Computed values

formula & space group & case & functional & calculated E_gap [eV] & experimental value \\
\hline
SiC & Imm2, #44 & under 8 GPa & B3LYP & 1.74 & SiC (3C) at ambient pressure: band gap = 2.3 eV (indirect; same value listed for 0 K and room temperature) \\
TiTaCu2 & P-6m2, #187 & - & HSE06 hybrid DFT & 0.00 & - \\
InS & R-3m & +4.5% shear strain between [11-20] and [0001] & mTASK & 2.30 & unstrained InS (Pnnm): band gap = 1.9 eV (single crystal, 300 K, optical measurements) \\
Ga5N3P2 & R-3m, #166 & - & r2SCAN+SOC & 0.00 & - \\
BeHg2Zn2Se5 & I-4m2, #119 & under uniaxial strain of +1.2% in the [100] direction & N12-SX & 1.35 & - \\
TiIr7 & Fm-3m, #225 & +2% (001) biaxial strain & r2SCAN+SOC & 0.00 & - \\
YPdAs & P63mc, #186 & - & r2SCAN+rVV10 & 0.00 & - \\
HfWSi & P4/nmm, #129 & - & HSE06 hybrid DFT & 0.00 & - \\
MgCuSi & P4/nmm & - & AM05 & 0.00 & - \\
LaLuNb2O8 & I-4, #82 & constrained to the LaScNb2O8 lattice & HSE06 hybrid DFT & 5.63 & - \\
ScIn2AlN4 & R-3m & +3.6% biaxial strain in the (0001) plane & vdW-DF-cx & 1.11 & - \\
t-LaNbO4 & - & under uniaxial strain of +3% in the [001] direction & GW (G0W0 from HSE06) & 6.57 & LaNbO4 (C2/c): optical gap = 4.35 eV (from a fit that allows for excitons, at an unstated temperature, by diffuse reflectance, on a powder) \\